Calculated properties

Crystal, Symmetry, Theory, Remark, Result, measured
TbMnO3, "Pnma, no. 62", BLYP, 4f levels left out, calculated smallest valence-to-conduction band separation at the same k-point 0.98 eV, "smallest direct gap 1.7 eV (single crystal, 295 K, ellipsometry)"
GaAs, -, PBE0, -, bulk modulus B 74 GPa, bulk modulus 75 GPa (cubic)
red bronze KMo3O9, "C2/m, no. 12", PBE, -, local spin moment on Mo 0.00 μ_B, -
dhcp La, -, HSE06, -, unit cell dimension a 3.814 Å; lattice parameter c 12.269 Å, "a = 3.75 Å (hcp, 298 K)"
zinc-blende GaSb, F-43m, optB86b-vdW, -, bulk modulus B 48 GPa, bulk modulus 56.5 GPa
marcasite RuP2, -, vdW-DF2, -, unit cell dimension a 5.245 Å; b-axis lattice constant 6.085 Å; lattice parameter c 3.030 Å, "a = 5.117, b = 5.891, c = 2.871 Å (diffraction, on the paper's own axes)"
Ba, Im-3m, r2SCANh, -, elastic tensor component C33 12.4 GPa; elastic tensor component C44 9.4 GPa; elastic tensor component C66 9.4 GPa, "C44 9.5 GPa (300 K, inelastic neutron scattering)"
orthoferrite SmFeO3, Pnma, r2SCAN0, -, formation energy -3.02 eV atom⁻¹, formation enthalpy -1367 kJ/mol (compiled experimental thermochemistry)
delafossite CuInO2, "R-3m, no. 166", PBE0, -, average volume per atom 13.7 Å³ per atom, volume 13.60 Å³/atom (diffraction)
Be3Mn4Si3O12S, P-43n, PBEsol, -, formation energy -2.24 eV atom⁻¹, -
Au2HfAl, "Fm-3m, no. 225", BEEF-vdW, -, unit cell dimension a 6.645 Å, "a = 6.55 Å (Cu2AlMn type, from two-phase alloy of this nominal composition, X-ray powder diffraction)"
rhombohedral Bi2Te3, "R-3m, no. 166", BLYP, it relaxed far from the starting structure, formation energy -0.23 eV atom⁻¹, formation enthalpy -78.24 kJ/mol (298 K)